Calculated properties

- RhIr3O8 (rhodium iridium oxide) in Cmmm, no. 65, In-on-Ir substitution (site 2 of 2), 1 in 6: GGA-PBE (remark: doubtful: it includes the strain energy of another functional's geometry) substitutional energy -0.7 eV
- Hf5NbC6 (hafnium niobium carbide) in C2/m, no. 12, (010) face, 9.8 Å film: r²SCAN E_vac − E_F 3.3 eV
- 2H ε-GaSe, sheet, 1 layer: PBE+D3(BJ) calculated band gap E_g 2.1 eV [expt.: GaSe (monolayer, P-6m2): band gap = 3.5 eV (monolayer, film, scanning tunnelling spectroscopy)]
- fcc Ir: GGA-PBE cell parameter a 3.872 Å, D_calc 22.00 g/cc, average nearest-neighbor distance 2.738 Å, shortest interatomic distance d_min 2.738 Å [expt.: a = 3.831 Å (fcc), density = 22.65 g/cm³ (native iridium)]
- calcite-type NNaO3, neutral N self-interstitial, 30-atom cell: PBE0@PBE calculated electronic gap between occupied and empty levels 3.223 eV, net μ_spin per cell 1 μB, largest single-site spin moment (m_max) 0.211 μB
- monoclinic P2W: GGA-PBEsol density of states within about 0.2 eV of the Fermi energy 0.269 states/eV per atom
- A15 Ta3Au in Pm-3n: SevenNet-0 (machine-learned potential) Hill shear modulus 40.76 GPa, VRH-averaged elastic modulus E 114.6 GPa, elastic stiffness coefficient c11 285.5 GPa, elastic stiffness coefficient c12 160.3 GPa, elastic stiffness coefficient c44 30.38 GPa, ν (Hill average) 0.406
- TiWAl6 in C2/m, neutral H interstitial, 24-atom cell, from the pure elements: PET-OMat-S (machine-learned potential) defect formation enthalpy ΔH_f 0.5 eV